When a (010)-oriented surface of Ga4AlAsSb4 (Cm) (d_slab = 8.5 Å) is calculated with LDA, the calculated minimum direct band gap is 0.979 eV.
We ran SCAN+rVV10 on a (001)-oriented surface of alpha-cristobalite SiO2 (P41212) (d_slab = 8.8 Å) and found that its calculated minimum direct band gap is 4.207 eV. As measured, bulk SiO2 (P42/mnm) has an optical gap of 8.75 eV (single crystal, 290 K, optical absorption threshold).
We ran HSE on the (11-20) surface of RaSb2O6 (P-31m) (8.0 Å film) and found that its calculated minimum direct band gap is 3.950 eV.
We ran GGA-PBEsol on the (010) surface of Sc2Se3 (Fddd) (8.0 Å film) and found that its calculated minimum direct band gap is 0.763 eV. In the lab, bulk Sc2Se3 (Fddd) shows a band gap of 2.13 eV.
When the (001) surface of TiSiO4 (P-421m) (5.7 Å film) is calculated with revTPSS, the calculated minimum direct band gap is 2.842 eV.
We ran MS-B86bl on a (110)-oriented surface of BeGeSb2 (I-42d) (d_slab = 8.2 Å) (remark: doubtful: the gap is so narrow that the bands may be crossed or inverted) and found that its calculated minimum direct band gap is 0.689 eV.
We ran HSE on SrSeO4 (P21/c) and found that its calculated minimum direct band gap is 6.067 eV.
When Na2PdSe2 (Cmc21) is calculated with HISS, the calculated minimum direct band gap is 2.618 eV.
We ran HSE on a (010)-oriented surface of Sn2GeSi (Pm) (6.4 Å layer with hydrogen surface passivation) and found that its calculated minimum direct band gap is 2.603 eV.
When the (110) surface of RbSnCl2I (P-1) (13.8 Å film) is calculated with r²SCAN, the calculated minimum direct band gap is 3.270 eV.
We ran HSE on a (010)-oriented surface of Ag2CdSiSSe3 (Cm) (d_slab = 4.1 Å) and found that its calculated minimum direct band gap is 3.057 eV.
We ran HSE12s on the (100) surface of Sc2S2Se (Immm) (14.9 Å film) and found that its calculated minimum direct band gap is 2.094 eV.